First-principles data

CdFe2S4 (space group I-4, no. 82) | r2SCAN meta-GGA | largest local moment 3.41 μ_B | magnetisation μ_0M 0.00 T | E(lowest non-FM order) − E(FM) -511.2 meV per magnetic atom
K2V4O11 (space group C2/m) | r2SCAN+rVV10 | ΔH_f -2.55 eV/atom
ilmenite ZnSnO3 | HSE06 hybrid DFT | calculated E_g^dir 3.44 eV; vs measured: band gap = 3.7 eV (powder, optical absorption)
RbCr3O6 (space group C2/m) | r2SCAN meta-GGA | magnetic moment 0.70 μ_B/atom